First-principles data

## hexagonal V4Ni3 (P6/mmm)
r2SCAN results
crystal density: 7.566 g cm⁻³
mean NN distance: 2.341 Å
length of lattice vector a: 4.635 Å
unit-cell parameter c: 4.480 Å
d_avg (V site to first-shell neighbours): 2.700 Å

## Al8P7As (Fmm2)
r2SCAN results
crystal density: 2.537 g cm⁻³
mean NN distance: 2.372 Å
length of lattice vector a: 7.774 Å
b lattice parameter: 15.55 Å
unit-cell parameter c: 10.99 Å
mean bond length between the Al site and its 4 nearest neighbours: 2.380 Å

## orthorhombic LaNiO3 (Imma)
PBEsol results
crystal density: 7.464 g cm⁻³
mean NN distance: 2.013 Å
length of lattice vector a: 5.341 Å
b lattice parameter: 7.508 Å
unit-cell parameter c: 5.450 Å
mean bond length between the Ni site and its 6 nearest neighbours: 1.916 Å
experiment: LaNiO3 (rhombohedral, R-3c): density = 7.219 g/cm³

## CsGeSb (P63mc)
r2SCAN results
crystal density: 4.944 g cm⁻³
mean NN distance: 3.084 Å
length of lattice vector a: 4.249 Å
unit-cell parameter c: 14.06 Å
mean bond length between the Ge site and its 3 nearest neighbours: 2.765 Å

## V2CrTi (P4/mmm)
r2SCAN results
crystal density: 6.207 g cm⁻³
mean NN distance: 2.598 Å
length of lattice vector a: 4.239 Å
unit-cell parameter c: 3.004 Å
mean bond length between the Ti site and its 8 nearest neighbours: 2.598 Å

## orthorhombic Be2Cd3Se4Te (Imm2)
HSE06 results
crystal density: 5.330 g cm⁻³
mean NN distance: 2.491 Å
length of lattice vector a: 4.043 Å
b lattice parameter: 4.079 Å
unit-cell parameter c: 30.18 Å
mean bond length between the Be site and its 4 nearest neighbours: 2.363 Å

## monoclinic ordered TaSi0.5Ge1.5 (C2)
r2SCAN results
crystal density: 10.63 g cm⁻³
mean NN distance: 2.584 Å
length of lattice vector a: 4.910 Å
b lattice parameter: 8.853 Å
unit-cell parameter c: 5.010 Å
angle β between the conventional lattice vectors a and c: 119.3 degrees

## monoclinic Ge3Si4C3 (Cm), P = 16 GPa
r2SCAN results
crystal density: 4.792 g cm⁻³
mean NN distance: 1.956 Å
ΔV/V_0: -11.14 %

## cubic Ti3Mg (Pm-3m)
r2SCAN results
crystal density: 3.883 g cm⁻³
mean NN distance: 2.939 Å
length of lattice vector a: 4.156 Å
mean bond length between the Mg site and its 12 nearest neighbours: 2.939 Å

## orthorhombic boron monoselenide (Fmm2)
r2SCAN+rVV10 results
crystal density: 4.518 g cm⁻³
mean NN distance: 1.900 Å
length of lattice vector a: 3.241 Å
b lattice parameter: 14.53 Å
unit-cell parameter c: 5.605 Å
shortest B–X distance (X any atom): 1.710 Å

## Fe2PtPd3Rh2 (Pmmm)
r2SCAN results
crystal density: 12.18 g cm⁻³
mean NN distance: 2.703 Å
length of lattice vector a: 3.855 Å
b lattice parameter: 3.878 Å
unit-cell parameter c: 7.589 Å
mean bond length between the Rh site and its 12 nearest neighbours: 2.717 Å

## tetragonal WGeO4 (P-42_1m)
r2SCAN results
crystal density: 8.602 g cm⁻³
mean NN distance: 1.914 Å
length of lattice vector a: 4.446 Å
unit-cell parameter c: 6.261 Å
mean bond length between the W site and its 6 nearest neighbours: 2.017 Å

## Au3Cu (Imm2)
r2SCAN results
crystal density: 16.76 g cm⁻³
mean NN distance: 2.686 Å
length of lattice vector a: 2.859 Å
b lattice parameter: 9.412 Å
unit-cell parameter c: 4.819 Å
shortest Au–X distance (X any atom): 2.665 Å

## rhombohedral magnesium metagermanate (R3), ordered, space group R3, 62% unlike pairs
HSE06 results
crystal density: 4.981 g cm⁻³
mean NN distance: 1.889 Å
length of lattice vector a: 4.983 Å
unit-cell parameter c: 26.96 Å
experiment: MgGeO3 (ilmenite, R-3): density = 4.97 g/cm³

## trigonal Ba2CdBr6 (P-31m)
r2SCAN+rVV10 results
crystal density: 4.206 g cm⁻³
mean NN distance: 2.908 Å
length of lattice vector a: 7.905 Å
unit-cell parameter c: 6.321 Å
mean bond length between the Ba site and its 6 nearest neighbours: 3.214 Å

## tetragonal Ti4AlN4 (I4/m)
r2SCAN results
crystal density: 4.930 g cm⁻³
mean NN distance: 2.027 Å
length of lattice vector a: 6.632 Å
unit-cell parameter c: 4.204 Å
mean bond length between the Al site and its 4 nearest neighbours: 2.023 Å

## orthorhombic titanium(IV) oxide (Cmc2_1)
PBEsol results
crystal density: 1.839 g cm⁻³
mean NN distance: 1.802 Å
length of lattice vector a: 5.890 Å
b lattice parameter: 10.20 Å
unit-cell parameter c: 9.604 Å
mean bond length between the Ti site and its 4 nearest neighbours: 1.802 Å
experiment: TiO2 (rutile, P42/mnm): density = 4.25 g/cm³

## ThSnSe3 (P21/m)
r2SCAN results
crystal density: 6.808 g cm⁻³
mean NN distance: 2.865 Å
length of lattice vector a: 8.334 Å
b lattice parameter: 4.148 Å
unit-cell parameter c: 8.969 Å
angle β between the conventional lattice vectors a and c: 112.4 degrees

## trigonal ordered KTaSe1.5S0.5 (P3m1)
PBEsol results
crystal density: 6.891 g cm⁻³
mean NN distance: 2.708 Å
length of lattice vector a: 3.507 Å
unit-cell parameter c: 16.04 Å
mean bond length between the K site and its 6 nearest neighbours: 3.149 Å

## triclinic Cd3STe2 (P1)
PBEsol results
crystal density: 6.356 g cm⁻³
mean NN distance: 2.643 Å
length of lattice vector a: 4.375 Å
b lattice parameter: 7.486 Å
unit-cell parameter c: 10.85 Å

## cotunnite-type SnCl2 (Pnma)
r2SCAN+rVV10 results
crystal density: 3.922 g cm⁻³
mean NN distance: 2.682 Å
length of lattice vector a: 7.994 Å
b lattice parameter: 4.063 Å
unit-cell parameter c: 9.885 Å
d_avg (Cl site to first-shell neighbours): 2.710 Å
experiment: density = 3.9 g/cm³ (298 K), a = 7.793, b = 4.43, c = 9.207 Å (diffraction, on the paper's own axes)

## monoclinic Mg4Zr4CuPd7 (Cm)
r2SCAN results
crystal density: 7.441 g cm⁻³
mean NN distance: 2.680 Å
length of lattice vector a: 18.55 Å
b lattice parameter: 4.399 Å
unit-cell parameter c: 7.624 Å
angle β between the conventional lattice vectors a and c: 114.3 degrees

## monoclinic AgZnNbO4 (C2), ordered C2 structure
PBEsol results
crystal density: 6.371 g cm⁻³
mean NN distance: 1.977 Å
length of lattice vector a: 5.509 Å
b lattice parameter: 9.265 Å
unit-cell parameter c: 10.16 Å
angle β between the conventional lattice vectors a and c: 95.57 degrees

## monoclinic SeO4 (C2/c)
rVV10 results
remark: not the ground state
crystal density: 3.168 g cm⁻³
length of lattice vector a: 8.458 Å
unit-cell parameter c: 6.705 Å
angle β between the conventional lattice vectors a and c: 110.3 degrees
mean bond length between the Se site and its 4 nearest neighbours: 1.704 Å

## orthorhombic Hf3Co2Ti2Si5 (Pmm2)
r2SCAN results
crystal density: 7.144 g cm⁻³
mean NN distance: 2.410 Å
length of lattice vector a: 3.889 Å
b lattice parameter: 8.090 Å
unit-cell parameter c: 6.571 Å
mean bond length between the Ti site and its 8 nearest neighbours: 2.764 Å

## orthorhombic W2Ti (Cmcm)
r2SCAN results
crystal density: 14.46 g cm⁻³
mean NN distance: 2.669 Å
length of lattice vector a: 3.151 Å
b lattice parameter: 13.33 Å
unit-cell parameter c: 4.544 Å
mean bond length between the Ti site and its 8 nearest neighbours: 2.768 Å

## CSe2 (Pa-3), at 3 GPa
HSE06+D3 results
crystal density: 3.781 g cm⁻³
mean NN distance: 1.683 Å
shortest C–X distance (X any atom): 1.683 Å

## trigonal Ga4NP2As (P3m1)
r2SCAN results
crystal density: 4.808 g cm⁻³
mean NN distance: 2.225 Å
length of lattice vector a: 3.734 Å
unit-cell parameter c: 12.29 Å
d_avg (Ga site to first-shell neighbours): 2.291 Å

## tetragonal ordered Ba0.5Sr0.5HfO3 (P4/mmm)
r2SCAN results
crystal density: 7.963 g cm⁻³
mean NN distance: 2.237 Å
length of lattice vector a: 5.848 Å
unit-cell parameter c: 4.133 Å
mean bond length between the Hf site and its 6 nearest neighbours: 2.067 Å

## FePt3Ni2 (Cmmm)
r2SCAN results
crystal density: 15.69 g cm⁻³
mean NN distance: 2.628 Å
length of lattice vector a: 3.856 Å
b lattice parameter: 11.48 Å
unit-cell parameter c: 3.627 Å
mean bond length between the Pt site and its 12 nearest neighbours: 2.667 Å

## rhombohedral ScLuO3 (R-3c)
r2SCAN results
crystal density: 6.630 g cm⁻³
mean NN distance: 2.021 Å
length of lattice vector a: 5.658 Å
unit-cell parameter c: 14.52 Å
mean bond length between the Sc site and its 3 nearest neighbours: 1.974 Å

## tetragonal Sr3Mg4La (P4/mmm)
r2SCAN results
crystal density: 2.930 g cm⁻³
mean NN distance: 3.553 Å
length of lattice vector a: 4.130 Å
unit-cell parameter c: 16.58 Å
mean bond length between the Sr site and its 14 nearest neighbours: 3.851 Å